Calculated properties

| crystal | space group | system | experiment | theory | remark | result |
|---|---|---|---|---|---|---|
| InBi | F-43m | - | - | r²SCAN+rVV10 | - | magnetic moment 0.00 μ_B/atom |
| Ac$_{3}$MgAgAs$_{4}$ | R3m | - | - | r²SCAN+rVV10 | - | bulk modulus K 66 GPa |
| Mn$_{13}$Pd$_{7}$Ga | I4mm | - | - | r²SCAN | - | atomic volume 14.7 Å³ per atom |
| CoNiB | P4/mbm | - | - | r²SCAN, quasi-harmonic to first order | - | r2SCAN-calculated average linear thermal expansivity at T = 300 K 9.9 ppm/K; average linear thermal expansion coefficient from 300 to 1000 K calculated with r2SCAN 11.4 ppm/K; average Grüneisen parameter at 300 K (r2SCAN) 1.94; thermal pressure coefficient αK_T at 300 K calculated with r²SCAN 7.80 MPa/K |
| TiNb2Fe4Al | P4/mmm | double counting: fixed, bands: pbesol, kelvin: 600 | - | PBEsol+DMFT at 600 K with a fixed double counting | - | relative DMFT spectral weight of the magnetic ions at the poorer gap edge (taken as 0 for no gap or a gap set by a wide band) 0.00 % |
| CrP | Pnma | double counting: fixed, bands: pbesol, kelvin: 600 | - | PBEsol+DMFT at 600 K with a fixed double counting | - | relative DMFT spectral weight of the magnetic ions at the poorer gap edge (taken as 0 for no gap or a gap set by a wide band) 0.00 % |
| monoclinic vanadium sesquioxide | - | - | band gap 0.6 eV (at an unstated temperature) | r²SCAN+U | - | calculated direct band gap 0.87 eV |
| ZnCO$_{3}$·5H$_{2}$O | P1 | - | - | AFQMC on the volume (against r²SCAN+rVV10) | - | relative change in cell volume on going from DFT to auxiliary-field QMC 3.5 % |
| ordered chalcopyrite zinc tin phosphide | - | - | formation enthalpy -86.6 kJ/mol | r²SCAN | - | formation energy from the elements -0.28 eV per atom |
| K$_{3}$Tm(PO$_{4}$)$_{2}$ | P2$_{1}$/m | - | - | r²SCAN | 4f levels left out | calculated VBM–CBM gap 6.06 eV |
| V$_{2}$SF$_{4}$ | P4/nmm | - | - | r²SCAN+U | - | atomic volume 15.2 Å³ per atom |
| Mn$_{2}$HfSe$_{4}$ | P4$_{1}$22 | - | - | r²SCAN+rVV10 | - | magnetic moment 0.00 μ_B/atom |